Compound	Space group	Case	Method	Atomic volume [A^3/atom]	experimental value
KCu7Se8	I-4m2	-	r2SCAN	21.3	-
thallous arsenate (Tl₃AsO₄)	P6₃	-	r²SCAN+rVV10	19.7	-
rubidium astatide (RbAt)	Fm3̄m	-	r²SCAN+rVV10	52.1	-
L12 PaIr₃	-	-	PBEsol	16.4	volume = 16.57 Å³/atom (diffraction)
Ba2Pt3O8	R-3m	-	r2SCAN	15.6	-
PbInSeBr	R3m	-	r2SCAN	32.7	-
Pt4SeS3	P-4m2	-	r2SCAN	19.4	-
La₂MgRu₃ intermetallic	R3̄m	-	r2SCAN	20.0	-
CsPbSF	Pmn2₁	-	r2SCAN	27.6	-
ScNiAsH	P3m1	-	PBE	12.5	-
Li₄(BH₄)Cl₃	Cmc2₁	-	r2SCAN	14.3	-
GeAs4S4	I41/a	-	r²SCAN+rVV10	24.2	-
BaGeP₂S₆	P2₁	-	r²SCAN+rVV10	24.4	-
Li2GeI4	Cmcm	no spin	r2SCAN	32.4	-
sodium platinum hydride (Na₂PtH₆)	Fm3̄m	-	r2SCAN	10.7	-
švenekite (monocalcium arsenate)	-	-	r2SCAN	10.9	volume = 10.99 Å³/atom (diffraction)